Calculated properties

willemite-II Si3N4 (I-43d), at 12 GPa | PBEsol (remark: without LO-TO splitting) | highest phonon wavenumber at q = 0 (without LO–TO splitting) 971 1/cm; vs measured: Si3N4 (P63/m) at ambient pressure: highest zone-centre phonon 1047 cm⁻¹ (Raman)
Sn$_{3}$P$_{4}$ (#176) | r2SCAN | D$_{calc}$ 3.860 g cm⁻³ | average nearest-neighbor distance ⟨d$_{NN}$⟩ 2.514 angstrom | lattice parameter a 10.80 angstrom | unit-cell parameter c 4.085 angstrom | P-site bond length averaged over the 3 nearest neighbours 2.528 angstrom